When α-Pt2Si (+1% (001) biaxial strain) is calculated with DFT-PBEsol, the lattice constant a is 3.969 Å, the unit cell dimension c is 5.864 Å, the density is 15.04 g cm⁻³, the average nearest-neighbor distance is 2.467 Å, the shortest Pt nearest-neighbour distance is 2.467 Å and the first-shell Pt bond distance (max.) is 2.932 Å. As measured, unstrained Pt2Si (I4/mmm) has a density of 16.268 g/cm³ (X-ray). As measured, unstrained Pt2Si (I4/mmm) has a = 3.948, c = 5.963 Å (diffraction). When BaNaAgSnSe4 [C2] (at 2 gigapascals) is calculated with DFT-PBE, the lattice constant a is 10.48 Å, the lattice constant b is 8.165 Å, the unit cell dimension c is 7.423 Å, the density is 5.182 g cm⁻³ and the average nearest-neighbor distance is 2.705 Å. We ran DFT-PBE on cubic HfO2 [Fm-3m] (at 8 gigapascals) and found that its lattice constant a is 5.022 Å, its density is 11.04 g cm⁻³, its average nearest-neighbor distance is 2.175 Å, its shortest Hf nearest-neighbour distance is 2.175 Å, its first-shell Hf bond distance (max.) is 2.175 Å and its volumetric strain is -2.935 %. As measured, HfO2 (cubic, Fm-3m) at ambient pressure has a = 5.11 Å. As measured, HfO2 (fluorite, Fm-3m) at ambient pressure has a density of 10.3 g/cm³ (high-temperature phase). When CdAuAlO4 [R3m] is calculated with DFT-PBEsol, the lattice constant a is 3.376 Å, the unit cell dimension c is 26.31 Å, the density is 7.679 g cm⁻³ and the average nearest-neighbor distance is 2.005 Å. When SnGe7Si4 [P3m1] is calculated with DFT-PBEsol, the lattice constant a is 3.994 Å, the unit cell dimension c is 19.80 Å, the density is 4.489 g cm⁻³ and the average nearest-neighbor distance is 2.434 Å. When scandium indium nitride (Sc5InN6) [C2/m] (-0.8% (001) biaxial strain) is calculated with DFT-PBE, the lattice constant a is 16.55 Å, the lattice constant b is 3.198 Å, the unit cell dimension c is 5.592 Å, the density is 5.027 g cm⁻³, the average nearest-neighbor distance is 2.234 Å and the shortest In nearest-neighbour distance is 2.304 Å. When ordered GeS0.5Se0.5 [P4/mmm] is calculated with DFT (LDA), the lattice constant a is 3.833 Å, the unit cell dimension c is 5.416 Å, the density is 5.347 g cm⁻³ and the average nearest-neighbor distance is 2.708 Å. We ran DFT-PBEsol on gallium aluminum nitride (Ga2AlN3) [P3m1] and found that its lattice constant a is 3.158 Å, its unit cell dimension c is 15.37 Å, its density is 5.215 g cm⁻³, its average nearest-neighbor distance is 1.920 Å, its shortest Ga nearest-neighbour distance is 1.934 Å and its first-shell Ga bond distance (max.) is 1.961 Å.